DFT results

Q: What does PBE+D3(BJ) give for ordered GaTe0.5Se0.5 in R3m, No. 160 (at 1 GPa)?
A: The lattice constant a is 3.912 Å, the cell length c is 23.83 Å, the density is 5.459 g/cc, the average nearest-neighbor distance ⟨d_NN⟩ is 2.500 Å, the shortest Ga nearest-neighbour distance is 2.428 Å and the longest Ga–neighbour distance in the first coordination sphere is 2.625 Å.

Task: estimate the PBE result for ScAl3O6 in P-3m1 (at 12 GPa).
Answer: lattice constant a 3.085 Å, cell length c 11.47 Å, density 3.896 g/cc, average nearest-neighbor distance ⟨d_NN⟩ 1.874 Å, shortest Al nearest-neighbour distance 1.781 Å and longest Al–neighbour distance in the first coordination sphere 1.997 Å

Task: estimate the PBEsol result for orthorhombic tridymite (SiO2) in C2221.
Answer: lattice constant a 4.990 Å, unit cell dimension b 8.840 Å, cell length c 8.322 Å, density 2.174 g/cc, average nearest-neighbor distance ⟨d_NN⟩ 1.614 Å and shortest Si nearest-neighbour distance 1.609 Å
When it is measured, a = 5.034, b = 8.755, c = 8.212 Å (diffraction, on the paper's own axes) and the density is 2.26 g/cm³ (α-tridymite).

Q: What does r2SCAN give for GeHfRh in P-62m, No. 189 (biaxially strained by -2% in the (0001) plane)?
A: The lattice constant a is 6.438 Å, the cell length c is 3.998 Å, the density is 12.29 g/cc, the average nearest-neighbor distance ⟨d_NN⟩ is 2.579 Å, the shortest Rh nearest-neighbour distance is 2.471 Å and the longest Rh–neighbour distance in the first coordination sphere is 3.127 Å.
In the lab, unstrained GeHfRh (P-62m) shows a = 6.591, c = 3.882 Å (X-ray powder diffraction).

Q: What does PBEsol give for N6Sc5Y in C2/m, No. 12 (uniaxially strained by +1% along [100])?
A: The lattice constant a is 14.13 Å, the unit cell dimension b is 3.202 Å, the cell length c is 6.415 Å, the density is 4.679 g/cc, the average nearest-neighbor distance ⟨d_NN⟩ is 2.222 Å and the shortest Y nearest-neighbour distance is 2.324 Å.

Q: What does PBE give for ordered In0.5Ga1.5O3 in Cm, No. 8 (biaxially strained by +3% in the (010) plane)?
A: The lattice constant a is 13.19 Å, the unit cell dimension b is 3.127 Å, the cell length c is 6.190 Å, the density is 5.604 g/cc, the average nearest-neighbor distance ⟨d_NN⟩ is 1.929 Å and the shortest Ga nearest-neighbour distance is 1.868 Å.

Task: estimate the PBEsol result for Cd2MgSeTe2 in P3m1, No. 156 (uniaxially strained by -1.6% along [1-100]).
Answer: lattice constant a 4.428 Å, cell length c 10.96 Å, density 5.141 g/cc, average nearest-neighbor distance ⟨d_NN⟩ 2.709 Å, shortest Se nearest-neighbour distance 2.641 Å and longest Se–neighbour distance in the first coordination sphere 2.654 Å

Task: estimate the rVV10 result for ordered ZrSe0.5Te1.5 in P3m1, No. 156 (uniaxially strained by +1.2% along [1-100]).
Answer: lattice constant a 3.944 Å, cell length c 27.36 Å, density 5.849 g/cc, average nearest-neighbor distance ⟨d_NN⟩ 2.883 Å, shortest Zr nearest-neighbour distance 2.740 Å and longest Zr–neighbour distance in the first coordination sphere 3.004 Å